Relaxed structures from a DFT study of Ir on Sc's site in Sc2O3 (Ia-3)

They can include metastable forms and reference structures, such as a clean host or a free molecule. Learned potentials proposed many of the starting structures, and made any amorphous part.

A periodic cell (IrO48Sc31), relaxed in HSE06 with forces of up to 0.11 eV/Å left:
80
Lattice="0 0 -9.8336 0 9.8336 0 9.8336 0 0" pbc="T T T"
Sc 2.453 2.799 -9.829
O 3.537 1.288 -8.902
O 6.311 3.618 -8.902
O 1.391 6.205 -8.901
O 8.465 8.553 -8.91
O 8.904 1.365 -8.565
O 5.863 6.307 -8.555
O 6.213 0.934 -8.453
O 0.941 3.528 -8.548
O 3.627 3.969 -8.451
O 8.543 5.861 -8.456
O 3.968 8.443 -8.55
O 1.279 8.895 -8.468
Sc 0.005 7.377 -7.751
Sc 4.925 2.453 -7.733
Sc 2.804 0.006 -7.391
Sc 2.108 4.915 -7.382
Sc 7.026 4.915 -7.387
Sc 7.744 9.825 -7.39
Sc 0.013 2.445 -7.04
Sc 4.915 7.371 -7.032
O 1.295 0.933 -6.308
O 8.547 3.968 -6.318
O 3.628 5.852 -6.312
O 6.212 8.888 -6.318
O 3.976 1.383 -6.216
O 5.863 3.524 -6.216
O 0.94 6.303 -6.218
O 8.897 8.44 -6.219
O 8.452 1.285 -5.875
O 1.391 3.618 -5.867
O 6.307 6.203 -5.867
O 3.525 8.541 -5.868
Sc 2.461 2.101 -4.919
Sc 7.381 2.802 -4.928
Sc 0.003 4.91 -4.925
Sc 4.92 4.911 -4.925
Sc 2.458 7.016 -4.924
Sc 7.377 7.722 -4.929
Sc 0.005 9.826 -4.923
Sc 4.921 9.828 -4.925
O 6.315 1.28 -3.98
O 3.533 3.618 -3.982
O 8.447 6.203 -3.984
O 1.388 8.534 -3.975
O 0.942 1.383 -3.629
O 8.896 3.518 -3.631
O 3.976 6.298 -3.632
O 5.861 8.439 -3.632
O 3.627 0.934 -3.532
O 6.213 3.969 -3.537
O 1.291 5.854 -3.53
O 8.543 8.888 -3.541
Sc 4.924 2.45 -2.818
Sc 9.824 7.375 -2.811
Sc 2.811 4.906 -2.463
Sc 7.731 4.908 -2.467
Sc 2.093 9.832 -2.459
Sc 7.035 9.814 -2.457
Sc 0 2.446 -2.099
Sc 4.917 7.368 -2.115
O 8.56 0.927 -1.379
O 1.294 3.961 -1.392
O 6.212 5.852 -1.397
O 3.625 8.887 -1.397
O 5.87 1.379 -1.299
O 3.977 3.515 -1.295
O 8.898 6.294 -1.301
O 0.936 8.454 -1.285
O 1.377 1.272 -0.941
O 8.447 3.615 -0.948
O 3.527 6.205 -0.948
O 6.302 8.534 -0.946
Sc 7.385 2.086 -0.002
Sc 0.002 4.91 -0.007
Sc 4.919 4.912 -0.007
Sc 7.387 7.026 -0.021
Sc 2.452 7.735 -0.012
Ir 0.007 9.83 -0.009
Sc 4.918 9.826 -0.009

A periodic cell (IrO48Sc31, charge -1, net moment 1 μB), relaxed in HSE06 with forces of up to 0.13 eV/Å left:
80
Lattice="0 0 -9.8336 0 9.8336 0 9.8336 0 0" pbc="T T T"
Sc 7.369 2.112 -9.821
Sc 2.44 2.789 -9.829
O 3.516 1.288 -8.901
O 6.281 3.635 -8.902
O 1.391 6.194 -8.902
O 8.421 8.57 -8.874
O 5.861 6.312 -8.554
O 0.941 3.529 -8.544
O 3.618 3.976 -8.451
O 8.543 5.864 -8.459
O 3.988 8.445 -8.547
O 1.303 8.868 -8.47
O 6.157 0.924 -8.444
O 8.682 1.617 -8.401
Sc 0.002 7.405 -7.761
Sc 4.903 2.453 -7.74
Sc 2.798 0.001 -7.404
Sc 7.738 0.046 -7.396
Sc 2.098 4.914 -7.387
Sc 7.02 4.916 -7.39
Sc 9.821 2.467 -7.014
Sc 4.925 7.388 -7.033
O 1.289 0.937 -6.32
O 8.531 3.998 -6.292
O 3.629 5.854 -6.321
O 6.214 8.904 -6.309
O 3.972 1.388 -6.214
O 5.856 3.525 -6.216
O 0.933 6.31 -6.229
O 8.895 8.451 -6.22
O 1.399 3.633 -5.851
O 6.304 6.209 -5.865
O 3.53 8.537 -5.871
O 8.451 1.293 -5.799
Sc 2.45 2.089 -4.919
Sc 7.38 2.813 -4.91
Sc 0 4.912 -4.925
Sc 4.914 4.912 -4.924
Sc 2.453 7.013 -4.937
Sc 7.383 7.738 -4.932
Sc -0.001 9.831 -4.926
Sc 4.915 9.83 -4.924
O 6.302 1.288 -3.978
O 3.525 3.617 -3.983
O 8.435 6.194 -3.997
O 1.381 8.535 -4.048
O 0.939 1.374 -3.628
O 8.902 3.516 -3.62
O 1.3 5.828 -3.557
O 3.979 6.302 -3.635
O 5.861 8.437 -3.635
O 3.617 0.923 -3.539
O 6.205 3.975 -3.529
O 8.547 8.887 -3.53
Sc 4.908 2.44 -2.82
Sc 0.014 7.358 -2.831
Sc 2.814 4.913 -2.459
Sc 7.736 4.91 -2.462
Sc 2.096 9.779 -2.453
Sc 7.037 9.824 -2.447
Sc 9.831 2.422 -2.087
Sc 4.926 7.373 -2.11
O 8.529 0.959 -1.379
O 1.292 3.961 -1.393
O 6.217 5.852 -1.397
O 1.145 8.216 -1.443
O 3.675 8.901 -1.402
O 5.844 1.381 -1.306
O 3.97 3.512 -1.297
O 8.889 6.298 -1.303
O 1.412 1.258 -0.974
O 6.315 8.538 -0.951
O 8.44 3.632 -0.945
O 3.549 6.193 -0.947
Sc 0.001 4.913 -0.009
Sc 4.914 4.913 -0.009
Sc 7.391 7.041 -0.017
Sc 2.463 7.713 -0.027
Sc 4.918 9.831 -0.006
Ir 9.832 9.83 -0.007

A periodic cell (IrO48Sc31, charge -2), relaxed in HSE06:
80
Lattice="0 0 -9.8336 0 9.8336 0 9.8336 0 0" pbc="T T T"
Sc 4.919 0.009 -9.817
Sc 7.384 2.124 -9.813
O 3.516 1.304 -8.878
O 6.29 3.637 -8.878
O 1.388 6.188 -8.901
O 8.471 8.606 -8.914
O 0.944 3.531 -8.545
O 8.544 5.877 -8.454
O 5.884 6.324 -8.538
O 4.008 8.463 -8.52
O 1.324 8.869 -8.501
O 6.147 0.931 -8.428
O 3.624 3.977 -8.442
O 8.6 1.699 -8.333
Sc 0.002 7.422 -7.779
Sc 4.903 2.459 -7.718
Sc 2.792 0.004 -7.398
Sc 7.743 0.07 -7.404
Sc 2.097 4.915 -7.384
Sc 7.017 4.921 -7.377
Sc 9.808 2.473 -7.011
Sc 4.92 7.396 -7.022
O 1.274 0.942 -6.323
O 8.513 3.998 -6.287
O 3.621 5.854 -6.307
O 0.922 6.311 -6.254
O 6.208 8.91 -6.3
O 3.959 1.391 -6.198
O 5.838 3.536 -6.197
O 8.872 8.454 -6.244
O 1.392 3.63 -5.859
O 3.527 8.539 -5.863
O 8.43 1.296 -5.778
O 6.292 6.211 -5.85
Sc 9.813 0.003 -4.922
Sc 2.431 2.085 -4.89
Sc 7.364 2.812 -4.899
Sc 4.896 4.917 -4.899
Sc 9.822 4.909 -4.942
Sc 2.424 7.011 -4.934
Sc 7.373 7.745 -4.931
Sc 4.899 9.832 -4.905
O 1.32 8.535 -4.139
O 6.278 1.295 -3.964
O 3.508 3.627 -3.958
O 8.427 6.189 -4
O 0.914 1.362 -3.632
O 8.887 3.51 -3.618
O 1.291 5.758 -3.641
O 3.97 6.318 -3.611
O 5.854 8.446 -3.622
O 3.591 0.91 -3.529
O 6.189 3.975 -3.513
O 8.521 8.885 -3.538
Sc 4.875 2.439 -2.801
Sc 0.01 7.341 -2.834
Sc 7.735 4.907 -2.462
Sc 7.042 -0.001 -2.434
Sc 2.784 4.996 -2.424
Sc 2.062 9.67 -2.409
Sc 0.015 2.403 -2.089
Sc 4.921 7.394 -2.079
O 1.605 7.685 -1.793
O 8.55 0.954 -1.384
O 1.289 3.98 -1.382
O 6.243 5.869 -1.39
O 3.708 8.967 -1.359
O 5.855 1.396 -1.294
O 3.964 3.535 -1.286
O 8.896 6.294 -1.304
O 1.461 1.266 -1.009
O 8.446 3.633 -0.946
O 3.641 6.196 -0.881
O 6.323 8.548 -0.936
Ir 0.098 9.761 -0.143
Sc 2.447 2.792 -0.002
Sc 0.003 4.915 -0.007
Sc 4.943 4.916 0
Sc 7.417 7.061 -0.018
Sc 2.44 7.711 -0.032

A periodic cell (IrO48Sc31, charge -3, net moment 1 μB), relaxed in HSE06:
80
Lattice="0 0 -9.8336 0 9.8336 0 9.8336 0 0" pbc="T T T"
Sc 7.392 2.133 -9.816
Sc 0.008 4.916 -9.826
Sc 4.954 4.94 -9.829
Sc 2.503 7.694 -9.717
O 3.522 1.312 -8.86
O 6.304 3.634 -8.89
O 1.413 6.145 -8.867
O 8.313 8.456 -8.724
O 0.971 3.514 -8.532
O 8.549 5.813 -8.459
O 5.869 6.307 -8.533
O 4.071 8.473 -8.508
O 6.168 0.946 -8.446
O 8.714 1.584 -8.446
O 3.664 4.005 -8.418
O 1.437 8.699 -8.25
Sc 4.918 2.455 -7.718
Sc 0 7.418 -7.737
Sc 7.756 0.041 -7.427
Sc 2.104 4.909 -7.36
Sc 7.035 4.92 -7.39
Sc 2.808 9.819 -7.371
Sc 9.81 2.464 -7.038
Sc 4.942 7.388 -7.009
O 1.3 0.968 -6.335
O 8.537 4.005 -6.276
O 3.627 5.862 -6.292
O 6.214 8.909 -6.3
O 3.996 1.401 -6.192
O 5.862 3.531 -6.197
O 0.931 6.295 -6.197
O 8.923 8.462 -6.215
O 6.301 6.197 -5.865
O 8.456 1.318 -5.817
O 1.394 3.642 -5.842
O 3.546 8.539 -5.829
Sc 7.38 7.752 -4.97
Sc 4.919 0.007 -4.9
Sc 9.83 0.019 -4.937
Sc 2.454 2.104 -4.919
Sc 7.389 2.813 -4.89
Sc 0.009 4.935 -4.895
Sc 4.919 4.917 -4.908
Sc 2.426 7.026 -4.913
O 6.284 1.304 -3.982
O 3.529 3.63 -3.971
O 8.423 6.224 -3.979
O 1.346 8.537 -4.007
O 0.937 1.435 -3.703
O 8.438 8.946 -3.721
O 8.913 3.55 -3.609
O 3.975 6.31 -3.616
O 5.829 8.426 -3.624
O 3.616 0.925 -3.546
O 6.208 3.974 -3.521
O 1.307 5.845 -3.547
Sc 4.899 2.429 -2.805
Sc 9.739 7.461 -2.794
Sc 7.751 4.906 -2.439
Sc 2.818 4.952 -2.446
Sc 2.061 9.802 -2.405
Sc 7.038 9.761 -2.437
Sc 0.109 2.453 -2.103
Sc 4.905 7.39 -2.081
O 8.427 1.158 -1.576
O 1.315 4.067 -1.37
O 6.22 5.863 -1.401
O 3.636 8.896 -1.359
O 5.814 1.376 -1.291
O 4.024 3.575 -1.293
O 8.893 6.237 -1.305
O 1.151 8.097 -1.281
O 1.701 1.49 -1.161
Ir 9.521 9.432 -1.064
O 8.469 3.644 -0.921
O 3.571 6.207 -0.911
O 6.244 8.531 -0.923
Sc 4.899 0.023 -0.005
Sc 2.494 2.846 -0.006
Sc 7.446 7.082 -0.031

A periodic cell (IrO48Sc31, charge -4), relaxed in HSE06:
80
Lattice="0 0 -9.8336 0 9.8336 0 9.8336 0 0" pbc="T T T"
Sc 7.382 2.132 -9.8
Sc 4.954 4.946 -9.832
Sc 2.488 7.697 -9.722
O 6.289 3.644 -8.879
O 1.408 6.142 -8.873
O 3.519 1.313 -8.848
O 8.256 8.451 -8.688
O 0.969 3.512 -8.533
O 8.549 5.811 -8.465
O 5.864 6.307 -8.535
O 4.077 8.476 -8.503
O 6.161 0.952 -8.434
O 8.707 1.596 -8.423
O 3.656 4.006 -8.42
O 1.452 8.685 -8.215
Sc 4.912 2.458 -7.716
Sc 9.821 7.43 -7.749
Sc 7.752 0.046 -7.417
Sc 2.093 4.913 -7.366
Sc 7.034 4.924 -7.396
Sc 2.818 9.816 -7.36
Sc 9.812 2.469 -7.03
Sc 4.944 7.391 -7.012
O 1.307 0.977 -6.345
O 8.535 4.011 -6.274
O 3.624 5.859 -6.298
O 6.215 8.909 -6.295
O 4.009 1.396 -6.188
O 5.859 3.532 -6.194
O 0.921 6.29 -6.205
O 8.935 8.469 -6.223
O 6.296 6.192 -5.872
O 8.463 1.329 -5.806
O 1.399 3.648 -5.844
O 3.561 8.534 -5.822
Sc 7.386 7.745 -4.981
Sc 0.002 0.024 -4.931
Sc 4.933 0.002 -4.88
Sc 2.466 2.11 -4.923
Sc 7.391 2.817 -4.881
Sc 0.006 4.936 -4.883
Sc 4.92 4.918 -4.902
Sc 2.42 7.018 -4.921
O 1.354 8.533 -4.055
O 6.291 1.311 -3.98
O 3.533 3.633 -3.972
O 8.419 6.221 -3.983
O 8.41 8.958 -3.78
O 0.961 1.461 -3.731
O 8.907 3.541 -3.604
O 1.319 5.83 -3.56
O 3.975 6.309 -3.616
O 5.832 8.414 -3.62
O 3.627 0.929 -3.549
O 6.206 3.98 -3.517
Sc 4.904 2.418 -2.799
Sc 9.73 7.51 -2.78
Sc 2.81 4.949 -2.443
Sc 7.76 4.9 -2.432
Sc 7.099 9.743 -2.409
Sc 2.047 9.768 -2.417
Sc 0.091 2.359 -2.092
Sc 4.907 7.395 -2.079
O 8.351 1.217 -1.521
O 1.315 4.043 -1.372
O 6.222 5.865 -1.402
O 3.651 8.894 -1.358
O 5.775 1.382 -1.275
O 4.02 3.578 -1.293
O 8.9 6.235 -1.31
O 1.2 8.056 -1.313
Ir 9.576 9.482 -1.171
O 1.713 1.456 -1.141
O 8.452 3.665 -0.899
O 3.571 6.205 -0.907
O 6.243 8.53 -0.916
Sc 4.895 0.024 -0.009
Sc 2.488 2.841 -0.012
Sc 0.006 4.909 -0.009
Sc 7.463 7.099 -0.047

A periodic cell (IrO48Sc31, charge +3, net moment 3 μB), relaxed in DD-RSH-CAM with forces of up to 0.12 eV/Å left:
80
Lattice="0 0 -9.8336 0 9.8336 0 9.8336 0 0" pbc="T T T"
Sc 2.495 2.845 -9.773
O 8.561 8.63 -9.069
O 3.562 1.31 -8.895
O 6.311 3.621 -8.899
O 1.377 6.266 -8.884
O 9.066 1.271 -8.633
O 5.857 6.312 -8.558
O 1.202 9.067 -8.565
O 6.264 0.952 -8.458
O 0.941 3.562 -8.526
O 8.534 5.924 -8.46
O 3.908 8.459 -8.537
O 3.625 3.98 -8.442
Sc 4.939 2.479 -7.709
Sc 9.83 7.317 -7.708
Sc 2.125 4.939 -7.357
Sc 7.027 4.934 -7.37
Sc 7.703 0.003 -7.32
Sc 2.845 0.064 -7.339
Sc 0.063 2.498 -6.99
Sc 4.896 7.366 -7.031
O 1.309 0.942 -6.273
O 8.555 3.975 -6.314
O 3.616 5.872 -6.29
O 8.88 8.455 -6.269
O 6.21 8.896 -6.316
O 3.979 1.394 -6.209
O 5.872 3.546 -6.218
O 0.936 6.313 -6.213
O 8.459 1.297 -5.927
O 1.394 3.627 -5.855
O 6.287 6.216 -5.876
O 3.521 8.557 -5.861
Sc 0 -0.001 -4.918
Sc 4.916 0 -4.92
Sc 2.478 2.126 -4.895
Sc 7.365 2.803 -4.939
Sc -0.001 4.916 -4.919
Sc 4.916 4.917 -4.92
Sc 2.467 7.029 -4.902
Sc 7.352 7.708 -4.942
O 6.311 1.277 -3.977
O 3.546 3.618 -3.963
O 8.438 6.206 -3.985
O 1.374 8.534 -3.912
O 0.951 1.379 -3.57
O 8.894 3.52 -3.626
O 3.959 6.287 -3.619
O 5.851 8.439 -3.63
O 8.521 8.892 -3.566
O 3.622 0.937 -3.523
O 6.215 3.961 -3.548
O 1.276 5.859 -3.525
Sc 4.935 2.466 -2.806
Sc 9.767 7.336 -2.849
Sc 2.801 4.896 -2.47
Sc 7.707 4.895 -2.482
Sc 2.127 9.832 -2.52
Sc 6.985 9.768 -2.499
Sc 0.001 2.517 -2.131
Sc 4.894 7.355 -2.128
O 1.296 3.91 -1.376
O 6.205 5.852 -1.397
O 3.565 8.88 -1.382
O 8.629 0.766 -1.275
O 5.923 1.375 -1.3
O 3.975 3.522 -1.28
O 8.892 6.271 -1.313
O 0.766 8.562 -1.206
O 8.453 3.567 -0.955
O 3.519 6.21 -0.941
O 6.27 8.522 -0.943
O 1.269 1.202 -0.769
Sc 7.336 6.986 -0.067
Ir 9.831 -0.001 -0.003
Sc 7.317 2.128 -0.004
Sc 4.916 4.917 -0.001
Sc 9.831 4.916 -0.002
Sc 2.516 7.704 0
Sc 4.915 9.832 -0.004

A periodic cell (IrO48Sc31, charge +2, net moment 2 μB), relaxed in DD-RSH-CAM:
80
Lattice="0 0 -9.8336 0 9.8336 0 9.8336 0 0" pbc="T T T"
Sc 2.477 2.827 -9.789
O 8.541 8.611 -9.006
O 3.552 1.304 -8.897
O 6.311 3.623 -8.895
O 1.382 6.246 -8.888
O 9.002 1.291 -8.614
O 5.859 6.311 -8.554
O 6.245 0.948 -8.453
O 0.938 3.554 -8.532
O 8.536 5.91 -8.459
O 3.921 8.455 -8.54
O 1.222 9.004 -8.543
O 3.622 3.977 -8.447
Sc 4.93 2.472 -7.718
Sc 0.002 7.339 -7.723
Sc 2.827 0.047 -7.358
Sc 2.117 4.931 -7.363
Sc 7.026 4.932 -7.371
Sc 7.719 9.829 -7.342
Sc 0.047 2.477 -7.009
Sc 4.901 7.37 -7.029
O 1.303 0.939 -6.282
O 8.551 3.971 -6.316
O 3.618 5.869 -6.294
O 6.21 8.893 -6.314
O 3.976 1.389 -6.213
O 5.866 3.542 -6.218
O 0.939 6.312 -6.214
O 8.885 8.45 -6.248
O 8.454 1.297 -5.914
O 1.387 3.622 -5.859
O 6.289 6.214 -5.87
O 3.519 8.551 -5.864
Sc 4.915 -0.001 -4.919
Sc 9.832 0 -4.92
Sc 2.472 2.118 -4.905
Sc 7.368 2.808 -4.934
Sc 4.915 4.916 -4.919
Sc 9.832 4.917 -4.92
Sc 2.463 7.026 -4.903
Sc 7.36 7.715 -4.935
O 6.311 1.282 -3.975
O 3.54 3.618 -3.968
O 8.443 6.211 -3.978
O 1.376 8.537 -3.925
O 0.947 1.382 -3.59
O 8.893 3.521 -3.625
O 3.965 6.292 -3.622
O 5.856 8.444 -3.625
O 8.528 8.893 -3.556
O 3.62 0.94 -3.524
O 6.213 3.965 -3.545
O 1.28 5.86 -3.523
Sc 4.93 2.464 -2.81
Sc 9.786 7.355 -2.829
Sc 2.112 0.002 -2.496
Sc 2.807 4.903 -2.467
Sc 7.713 4.901 -2.475
Sc 7.005 9.787 -2.48
Sc 9.829 2.494 -2.116
Sc 4.9 7.361 -2.121
O 1.296 3.922 -1.381
O 6.21 5.857 -1.391
O 3.587 8.886 -1.384
O 8.61 0.829 -1.294
O 5.909 1.378 -1.3
O 3.971 3.52 -1.285
O 8.892 6.279 -1.307
O 0.827 8.542 -1.225
O 8.45 3.587 -0.95
O 3.52 6.212 -0.942
O 6.278 8.529 -0.943
O 1.291 1.223 -0.832
Ir 0 -0.001 -0.002
Sc 4.916 0 -0.002
Sc 7.337 2.113 0.001
Sc 0 4.917 -0.003
Sc 4.915 4.916 -0.004
Sc 7.354 7.007 -0.049
Sc 2.492 7.72 -0.007

A periodic cell (IrO48Sc31, charge +1, net moment 1 μB), relaxed in DD-RSH-CAM with forces of up to 0.15 eV/Å left:
80
Lattice="0 0 -9.8336 0 9.8336 0 9.8336 0 0" pbc="T T T"
Sc 7.365 2.101 -9.823
Sc 2.464 2.81 -9.808
O 8.517 8.603 -8.983
O 3.546 1.295 -8.901
O 6.307 3.62 -8.896
O 1.387 6.225 -8.897
O 8.929 1.337 -8.576
O 5.866 6.308 -8.557
O 6.223 0.939 -8.454
O 0.943 3.544 -8.54
O 3.624 3.966 -8.456
O 8.543 5.898 -8.461
O 3.941 8.451 -8.548
O 1.255 8.96 -8.544
Sc 4.928 2.461 -7.724
Sc 0.014 7.363 -7.747
Sc 2.817 0.026 -7.376
Sc 7.734 0.006 -7.365
Sc 2.115 4.921 -7.377
Sc 7.029 4.923 -7.382
Sc 0.023 2.457 -7.031
Sc 4.908 7.37 -7.036
O 1.301 0.936 -6.294
O 8.548 3.969 -6.315
O 3.623 5.858 -6.304
O 6.214 8.887 -6.317
O 3.974 1.381 -6.218
O 5.868 3.534 -6.219
O 0.942 6.305 -6.225
O 8.893 8.448 -6.25
O 8.458 1.291 -5.887
O 1.388 3.616 -5.868
O 6.297 6.209 -5.874
O 3.527 8.542 -5.872
Sc 2.466 2.106 -4.91
Sc 7.376 2.803 -4.931
Sc 0.003 4.91 -4.924
Sc 4.92 4.911 -4.925
Sc 2.463 7.018 -4.919
Sc 7.373 7.717 -4.938
Sc 0.003 9.827 -4.924
Sc 4.92 9.828 -4.925
O 6.312 1.28 -3.977
O 3.543 3.613 -3.975
O 8.451 6.206 -3.982
O 1.382 8.53 -3.962
O 0.945 1.374 -3.6
O 8.896 3.516 -3.624
O 3.971 6.287 -3.629
O 5.864 8.441 -3.631
O 8.538 8.887 -3.555
O 3.625 0.935 -3.533
O 6.215 3.963 -3.545
O 1.291 5.854 -3.534
Sc 4.931 2.451 -2.812
Sc 9.815 7.366 -2.819
Sc 2.809 4.896 -2.468
Sc 7.724 4.901 -2.473
Sc 2.104 9.817 -2.484
Sc 7.021 9.795 -2.473
Sc 9.825 2.459 -2.102
Sc 4.912 7.361 -2.124
O 1.295 3.924 -1.387
O 6.215 5.854 -1.394
O 3.615 8.882 -1.396
O 8.584 0.861 -1.305
O 5.899 1.371 -1.3
O 3.973 3.515 -1.292
O 8.896 6.278 -1.309
O 0.911 8.484 -1.273
O 8.452 3.596 -0.953
O 3.531 6.201 -0.955
O 1.322 1.218 -0.866
O 6.294 8.526 -0.947
Sc 0.001 4.91 -0.007
Sc 4.92 4.912 -0.007
Sc 7.375 7.01 -0.042
Sc 2.476 7.721 -0.025
Ir 0.003 9.828 -0.007
Sc 4.919 9.827 -0.009

A periodic cell (IrO48Sc31), relaxed in DD-RSH-CAM with forces of up to 0.13 eV/Å left:
80
Lattice="0 0 -9.8336 0 9.8336 0 9.8336 0 0" pbc="T T T"
Sc 2.453 2.797 -9.829
O 3.542 1.291 -8.9
O 6.306 3.615 -8.901
O 1.384 6.209 -8.898
O 8.471 8.552 -8.911
O 8.904 1.358 -8.564
O 5.866 6.301 -8.552
O 6.216 0.937 -8.459
O 0.943 3.533 -8.545
O 3.625 3.966 -8.456
O 8.542 5.865 -8.461
O 3.965 8.447 -8.548
O 1.28 8.895 -8.475
Sc 0.005 7.38 -7.75
Sc 4.925 2.453 -7.732
Sc 2.803 0.005 -7.392
Sc 2.109 4.916 -7.382
Sc 7.028 4.914 -7.387
Sc 7.743 9.825 -7.393
Sc 0.012 2.445 -7.041
Sc 4.915 7.371 -7.034
O 1.298 0.935 -6.303
O 8.544 3.966 -6.313
O 3.625 5.854 -6.307
O 6.215 8.886 -6.313
O 3.974 1.378 -6.219
O 5.865 3.529 -6.218
O 0.941 6.298 -6.221
O 8.894 8.446 -6.222
O 8.457 1.287 -5.878
O 1.386 3.615 -5.87
O 6.302 6.206 -5.87
O 3.531 8.538 -5.87
Sc 2.461 2.102 -4.919
Sc 7.381 2.8 -4.928
Sc 0.003 4.909 -4.925
Sc 4.92 4.911 -4.925
Sc 2.458 7.018 -4.924
Sc 7.377 7.721 -4.929
Sc 0.005 9.825 -4.922
Sc 4.921 9.829 -4.925
O 6.31 1.283 -3.977
O 3.538 3.616 -3.98
O 8.453 6.206 -3.982
O 1.384 8.532 -3.972
O 0.945 1.377 -3.626
O 8.895 3.522 -3.628
O 3.973 6.293 -3.629
O 5.863 8.444 -3.629
O 3.623 0.935 -3.537
O 6.215 3.966 -3.542
O 1.294 5.856 -3.536
O 8.541 8.886 -3.546
Sc 4.924 2.45 -2.816
Sc 9.824 7.375 -2.809
Sc 2.809 4.906 -2.463
Sc 7.731 4.908 -2.467
Sc 2.093 9.832 -2.456
Sc 7.037 9.815 -2.457
Sc 0 2.443 -2.1
Sc 4.917 7.367 -2.115
O 8.558 0.927 -1.373
O 1.296 3.958 -1.387
O 6.215 5.854 -1.391
O 3.621 8.884 -1.391
O 5.873 1.374 -1.301
O 3.975 3.521 -1.298
O 8.896 6.289 -1.304
O 0.935 8.461 -1.287
O 8.453 3.612 -0.951
O 1.371 1.274 -0.941
O 3.531 6.208 -0.95
O 6.297 8.531 -0.948
Sc 7.389 2.086 -0.002
Sc 0.001 4.91 -0.007
Sc 4.919 4.912 -0.007
Sc 7.388 7.027 -0.021
Sc 2.448 7.735 -0.012
Ir 0.008 9.831 -0.009
Sc 4.917 9.826 -0.009

A periodic cell (IrO48Sc31, charge -1, net moment 1 μB), relaxed in DD-RSH-CAM:
80
Lattice="0 0 -9.8336 0 9.8336 0 9.8336 0 0" pbc="T T T"
Sc 7.37 2.12 -9.822
O 3.52 1.292 -8.896
O 6.274 3.632 -8.896
O 1.384 6.195 -8.9
O 8.423 8.568 -8.863
O 6.157 0.928 -8.454
O 0.945 3.533 -8.543
O 3.613 3.968 -8.46
O 8.538 5.866 -8.463
O 5.866 6.305 -8.549
O 3.986 8.453 -8.542
O 1.307 8.857 -8.474
O 8.672 1.614 -8.395
Sc -0.001 7.403 -7.756
Sc 4.904 2.453 -7.734
Sc 2.792 -0.001 -7.403
Sc 7.731 0.051 -7.39
Sc 2.099 4.915 -7.388
Sc 7.022 4.913 -7.386
Sc 9.815 2.469 -7.017
Sc 4.923 7.385 -7.033
O 1.289 0.943 -6.314
O 8.53 3.994 -6.283
O 3.626 5.854 -6.315
O 6.215 8.899 -6.302
O 3.966 1.381 -6.217
O 5.856 3.531 -6.217
O 0.937 6.302 -6.232
O 8.891 8.459 -6.222
O 1.39 3.63 -5.857
O 6.299 6.213 -5.869
O 3.538 8.535 -5.876
O 8.458 1.297 -5.796
Sc 2.449 2.093 -4.918
Sc 7.378 2.811 -4.908
Sc 0 4.913 -4.924
Sc 4.917 4.914 -4.924
Sc 2.455 7.015 -4.941
Sc 7.384 7.734 -4.93
Sc 0 9.829 -4.925
Sc 4.916 9.83 -4.925
O 1.377 8.53 -4.051
O 6.294 1.292 -3.973
O 3.535 3.614 -3.98
O 8.443 6.197 -3.992
O 0.942 1.368 -3.627
O 8.896 3.525 -3.617
O 1.304 5.833 -3.565
O 3.976 6.295 -3.632
O 5.867 8.446 -3.632
O 3.618 0.928 -3.548
O 6.206 3.972 -3.534
O 8.543 8.885 -3.535
Sc 4.909 2.441 -2.814
Sc 0.017 7.359 -2.833
Sc 2.81 4.912 -2.463
Sc 7.732 4.912 -2.461
Sc 2.102 9.777 -2.459
Sc 7.04 9.826 -2.446
Sc 0 2.423 -2.092
Sc 4.929 7.374 -2.115
O 1.159 8.215 -1.452
O 8.525 0.969 -1.375
O 1.294 3.961 -1.385
O 6.218 5.858 -1.389
O 3.674 8.897 -1.396
O 5.847 1.373 -1.306
O 3.967 3.522 -1.299
O 8.888 6.293 -1.307
O 1.409 1.258 -0.985
O 3.558 6.194 -0.954
O 6.312 8.534 -0.952
O 8.448 3.632 -0.949
Sc 2.438 2.784 -0.001
Sc 4.916 4.913 -0.007
Sc 9.832 4.914 -0.007
Sc 7.394 7.041 -0.015
Sc 2.464 7.707 -0.027
Ir -0.001 9.829 -0.008
Sc 4.916 9.83 -0.009
